First-principles data

DFT-HSE06 run on SiO2 in I-42d finished: computed smallest direct gap = 7.88 eV; vs experimental value: SiO2 (P42/mnm): optical gap = 8.75 eV (single crystal, 290 K, optical absorption threshold)
DFT-r2SCAN run on Mg2Hg2TeSe3 in C2 finished: optical dielectric constant calculated with r2SCAN = 6.79